| compound | symmetry | system | lab value | method | remark | mean atomic volume [Å³ per atom] |
|---|---|---|---|---|---|---|
| TlSe-type InGaSe2 | - | +1.2% biaxial strain in the (001) plane | - | optPBE-vdW | - | 27.7 |
| Hf2NiRh | P4/mmm | - | - | r2SCAN | - | 16.4 |
| C2H8N2 | P21/c | at 4 GPa | C2H8N2 (P21/c) at ambient pressure: volume 7.48 Å³/atom (296 K, diffraction) | r2SCAN+D3(BJ) | - | 5.8 |
| ditantalum silicide | I4/mcm, no. 140 | -1.6% uniaxial strain along [100] | - | r2SCAN | - | 15.9 |
| Ag5Se2Cl | C2/m | +1.6% biaxial strain in the (001) plane | - | PBEsol | doubtful: it relaxed to a cell whose proportions differ from the given one's by over 8% | 20.3 |
| Co2Ti3O8 | C2/m, no. 12 | - | - | r2SCAN | - | 10.8 |
| potassium cyanide | R3m, no. 160 | - | - | LDA | - | 17.1 |
| Ga3Al5N7P | P3m1, no. 156 | - | - | PBEsol | - | 11.8 |
| La5Si2O12 | C2/m, no. 12 | - | - | HSE06 | - | 14.3 |
| Y2Pt2In | Immm, no. 71 | - | - | r2SCAN | - | 22.0 |
| WMoSi3C5 | R3m, no. 160 | -1.5% biaxial strain in the (0001) plane | - | r2SCAN | - | 11.1 |
| Hf4FeCu3 | P4/mmm, no. 123 | - | - | PBEsol | - | 16.0 |
| NaPdSb | P6_3/mmc, no. 194 | - | - | r2SCAN+SOC | - | 19.8 |
| LiScPdNi | F-43m, no. 216 | - | - | r2SCAN | - | 14.7 |
| SrAu3Ga | I4mm | - | - | MACE-MPA-0 (machine-learned potential) | - | 23.1 |
| CoNiCu2 | P-6m2, no. 187 | - | - | PBEsol | - | 10.8 |
| InGeP | P6_3mc, no. 186 | - | - | PBEsol | - | 21.0 |
| In5Ga3Se7S | P3m1, no. 156 | +2.4% biaxial strain in the (0001) plane | - | MACE-MPA-0+D3(BJ) (machine-learned potential) | - | 28.8 |
| Zr2Te | Cmcm | - | - | PET-OMat-S (machine-learned potential) | - | 22.4 |
| BaHTeI | P63mc | - | - | MS-B86bl | - | 41.6 |
| ZrIr | P4/mmm, no. 123 | - | ZrIr (Pm-3m): volume 18.26 Å³/atom (diffraction) | PET-OMat-S (machine-learned potential) | - | 17.9 |
| Ti6ZnSn | P4/mmm | - | - | r2SCAN | - | 17.0 |
| MoIr2Co | Cmcm, no. 63 | - | - | r2SCAN | - | 13.5 |
| Sr4Zn3Si | Pmm2 | - | - | PBEsol | - | 29.5 |
| Cr6GaGe | Pm-3, no. 200 | -1.2% biaxial strain in the (001) plane | - | r2SCAN | - | 11.5 |
| Ti5Rh4Al | P4/mmm, no. 123 | - | - | r2SCAN+rVV10 | - | 14.9 |
| SiI3At | Pmn2_1, no. 31 | at 6 GPa | - | rev-vdW-DF2 | - | 32.0 |
| Ag2Al2STe3 | P1, no. 1 | - | - | r2SCAN | - | 28.0 |
| ZnMg5Se4Te2 | P3m1, no. 156 | - | - | PBEsol | - | 27.7 |
| ZrTi4Se10 | P-3m1, no. 164 | at 4 GPa | - | HSE06+D3(BJ) | - | 19.4 |
| MnCo4Pt | P2/m, no. 10 | +3% uniaxial strain along [100] | - | PBEsol | - | 11.8 |
| C6H12Se2 | P-1, no. 2 | at 0.5 GPa | - | HSE06+D3 | - | 10.2 |